Calculated properties

PET-MAD-S 1.6 (machine-learned potential) gives Sc2BN3 (I4/mmm) an E_f of -0.98 eV atom⁻¹.
PBE gives Ba2SbNbO6 (#38) an E_f of -2.43 eV atom⁻¹.
GLLB-SC predicts that osmium diantimonide (#58) (+2% uniaxial strain along [100]) has a CBM effective mass of 0.60 m0.
PET-MAD-S 1.6+D3(BJ) (machine-learned potential) predicts that BaHfN2 (barium hafnium nitride) (#160) (+1.2% biaxial strain in the (0001) plane) has an E_strain of 3.325 meV atom⁻¹ and a mean in-plane stress σ_∥ (positive = tensile) of 2.263 GPa.
PET-OMat-S (machine-learned potential) predicts that ZrVC2 (zirconium vanadium carbide) (#123) (+1.5% biaxial strain in the (001) plane) has an E_strain of 8.188 meV atom⁻¹ and a mean in-plane stress σ_∥ (positive = tensile) of 7.579 GPa.
LDA predicts that Hf3Nb3CrN7 (hafnium niobium chromium nitride) (#8) (-1.5% biaxial strain in the (010) plane) has a longest Cr–neighbour distance in the first coordination sphere of 2.164 Å and a (010) out-of-plane strain of 1.091 %.
r²SCAN gives the Rh-Cu-Al compound RhCu5Al2 (#166) a theoretical density of 7.951 g/cc, a ⟨d_NN⟩ of 2.464 Å, a unit-cell edge length a of 4.103 Å, a lattice constant c of 20.39 Å and a mean bond length between the Rh site and its 14 nearest neighbours of 2.697 Å.
PBE gives Hf4TiCN4 (#160) (remark: doubtful: it includes the strain energy of another functional's geometry) an E_f of -1.73 eV atom⁻¹.
PBEsol predicts that barium tritelluride (#113) has a Voigt–Reuss–Hill shear modulus of 20.05 GPa, a polycrystalline Young's modulus (Hill) of 50.04 GPa, a single-crystal elastic constant C11 of 48.29 GPa, a single-crystal elastic constant C12 of 29.00 GPa and a single-crystal elastic constant C13 of 24.39 GPa.
r²SCAN predicts that the Au-In compound Au3In (#187) (remark: doubtful: it includes the strain energy of another functional's geometry) has an E_f of 0.00 eV atom⁻¹.
PET-MAD-S 1.6 (machine-learned potential) gives CsW2N6 (Fd-3m) a K_0 of 96 GPa.
MACE-MPA-0 (machine-learned potential) gives orthorhombic strontium stannate (#62) (+2% uniaxial strain along [010]) a V/N of 13.8 A^3/atom. In experiments on unstrained SrSnO3 (Pnma), the volume is 13.13 Å³/atom (diffraction).
PBE gives Sr2TiNbO6 (strontium titanium niobium oxide) (#123) a near-Fermi-level density of states (DOS, window half-width ≈ 0.2 eV) of 0.210 states/eV per atom, a Voigt–Reuss–Hill shear modulus of 98.72 GPa, a polycrystalline Young's modulus (Hill) of 248.3 GPa, a single-crystal elastic constant C11 of 337.1 GPa, a single-crystal elastic constant C12 of 90.18 GPa and a single-crystal elastic constant C13 of 88.70 GPa.
AM05 predicts that beta-GaAlO3 (-1% biaxial strain in the (001) plane) has a CBM effective mass of 0.32 m0.
SCAN gives NiNbSi2 (nickel niobium silicide) (#47) a near-Fermi-level density of states (DOS, window half-width ≈ 0.2 eV) of 0.462 states/eV per atom and a mean Fermi velocity ⟨v_F⟩ of 4.563 10⁵ m/s.
r²SCAN gives Ta3VO10 (Pm) (+1% uniaxial strain along [100]) a unit-cell edge length a of 3.935 Å, a b lattice parameter of 3.787 Å, a lattice constant c of 12.68 Å, a theoretical density of 6.626 g/cc, a ⟨d_NN⟩ of 1.840 Å and a shortest center-to-vertex distance in the V coordination polyhedron of 1.601 Å.
PBEsol predicts that In2GaAl3N6 (indium gallium aluminum nitride) (#8) (-1.6% uniaxial strain along [010]) has a unit-cell edge length a of 11.96 Å, a b lattice parameter of 3.197 Å, a lattice constant c of 7.835 Å, a theoretical density of 5.323 g/cc, a ⟨d_NN⟩ of 1.936 Å and a shortest center-to-vertex distance in the In coordination polyhedron of 2.083 Å.
r²SCAN gives Mn6OF11 (#38) a maximum spin magnetic moment on a single atom of 4.630 Bohr magnetons.
PBEsol predicts that MoAlGe (molybdenum aluminum germanide) (#153) has a V/N of 14.8 A^3/atom.
PBE gives NaPt4Sb2 (sodium platinum antimonide) (#166) an E_f of -0.28 eV atom⁻¹.
PBE predicts that CuAu-ordered Ga2AsP has a theoretical density of 4.569 g/cc, a ⟨d_NN⟩ of 2.423 Å, a unit-cell edge length a of 3.980 Å, a lattice constant c of 5.628 Å and a mean bond length between the P site and its 4 nearest neighbours of 2.408 Å.
GW (G₀W₀@PBE) predicts that K2TaNbO6 (potassium tantalum niobium oxide) (#99) has a computed bandgap energy of 2.97 eV. In experiments on KTa0.5Nb0.5O3 (alloy), the band gap is 3.6 eV.
PET-MAD-S 1.6 (machine-learned potential) gives zinc germanium nitride (#160) (at 10 GPa) a V/N of 10.9 A^3/atom. As measured, ZnGeN2 (Pna21) at ambient pressure has a volume of 11.40 Å³/atom (diffraction).
PBEsol predicts that tin carbide (#186) has a lowest optical phonon frequency at Γ (imaginary shown as negative) of 75.57 cm⁻¹.